compound & symmetry & functional & cell volume per atom [Å³ per atom] & experiment \\
\hline
HgDy & Pm-3m & DFT-r2SCAN & 25.9 & volume 24.84 Å³/atom (diffraction) \\